Calculated properties

compound, space group, system, experimental value, theory, result
Ni7Ge, Fm-3m, (001) plane strained biaxially by +2.4%, -, PBEsol, calculated bandgap 0.0 eV
Ba2Cu3S5, Cmmm, -, -, MACE-MPA-0 (machine-learned potential), shear modulus (VRH average) 14.16 GPa; Young's modulus (Voigt–Reuss–Hill average) 38.75 GPa; νH 0.369; polycrystalline longitudinal elastic wave velocity vl 3.995 km/s; polycrystalline transverse sound velocity 1.822 km/s; Debye temperature ΘD from the average sound velocity 210.9 K
Cu3Au-type Pt3In, -, (111) plane strained biaxially by +0.8%, -, r2SCAN, min. optical phonon freq. at Γ (imag. as negative) 94.52 1/cm
beta-MoSi2, -, -, MoSi2 (I4/mmm): volume = 13.42 Å³/atom (diffraction), MS0, cell volume per atom 13 Å^3/atom
RbNaBr2, R-3m, -, -, PET-OMat-S (machine-learned potential), C44 10.07 GPa; νH 0.283; polycrystalline longitudinal elastic wave velocity vl 2.775 km/s; polycrystalline transverse sound velocity 1.527 km/s; Debye temperature ΘD from the average sound velocity 155.2 K
CaPbCdO2Br2, Cm, -, -, HSE06, min. optical phonon freq. at Γ (imag. as negative) 45.12 1/cm
Zr2FeZn, P4/mmm, -, -, HSE06, calculated bandgap 0.0 eV
In3Ga2AsBi4, R3m, -, -, PET-MAD-S 1.6 (machine-learned potential), min. optical phonon freq. at Γ (imag. as negative) 22.36 1/cm